{"compound": "Ca3PdAl3Ge2", "space_group": "P31m", "system": "Si_Ge, 1 in 6", "method": "vdW-DF-cx", "density of states within about 0.4 eV of the Fermi level [states/eV per atom]": 0.377}
{"compound": "Li2ReO3", "space_group": "R-3c", "system": "Li_Re^0, 48-atom cell", "method": "DFT-r2SCAN", "density of states within about 0.4 eV of the Fermi level [states/eV per atom]": 0.167, "spin polarisation near the Fermi level [%]": 25.74, "net spin moment of the cell [μB]": 11.96, "largest spin moment on one atom [μB]": 1.757}
{"compound": "CeS2", "space_group": "P4/nmm", "method": "DFT-PBEsol", "density of states within about 0.4 eV of the Fermi level [states/eV per atom]": 2.771}
{"compound": "Y4Zn3Sn", "space_group": "R-3m", "system": "Zr substituting for Y (next to 1 Sn, 6 Y and 7 Zn), 1 in 16", "method": "DFT-r2SCAN", "density of states within about 0.4 eV of the Fermi level [states/eV per atom]": 0.586}
{"compound": "η-Mn3N2", "space_group": "I4/mmm", "observed": "ordered moment = 3.4 μB (for Mn, 11 K, neutron powder diffraction)", "method": "DFT-HSE06", "remark": "not the ground state", "density of states within about 0.4 eV of the Fermi level [states/eV per atom]": 0.166, "spin polarisation near the Fermi level [%]": 68.92, "largest spin moment on one atom [μB]": 4.059}
{"compound": "RuNi6Zn", "space_group": "P4/mmm", "system": "neutral H interstitial, 32-atom cell", "method": "DFT (LDA)", "density of states within about 0.4 eV of the Fermi level [states/eV per atom]": 1.347}
{"compound": "CrB-type MnB", "system": "Sc_Mn, 1 in 12", "method": "DFT-PBEsol", "density of states within about 0.4 eV of the Fermi level [states/eV per atom]": 0.622, "spin polarisation near the Fermi level [%]": 21.36, "net spin moment of the cell [μB]": 16.4, "largest spin moment on one atom [μB]": 1.722}
{"compound": "La2Au4Al3Si", "space_group": "P-4m2", "system": "Pt substituting for Au (site 1 of 3), 1 in 16", "method": "DFT-PBEsol", "density of states within about 0.4 eV of the Fermi level [states/eV per atom]": 0.511}
{"compound": "Mg2VO4", "space_group": "Fd-3m", "system": "Mo_V, 1 in 4", "method": "DFT-PBEsol", "density of states within about 0.4 eV of the Fermi level [states/eV per atom]": 0.355, "spin polarisation near the Fermi level [%]": 99.75, "net spin moment of the cell [μB]": 5}
{"compound": "La3CuN3", "space_group": "P4/mmm", "method": "DFT-r2SCAN", "density of states within about 0.4 eV of the Fermi level [states/eV per atom]": 0.215}
{"compound": "GaAl5", "space_group": "P-6m2", "method": "DFT-HSE06", "density of states within about 0.4 eV of the Fermi level [states/eV per atom]": 0.331}
{"compound": "RuPt2Ni2Al5", "space_group": "P4mm", "system": "Sn_Al (site 2 of 5), 20% Sn", "method": "AM05", "density of states within about 0.4 eV of the Fermi level [states/eV per atom]": 0.411}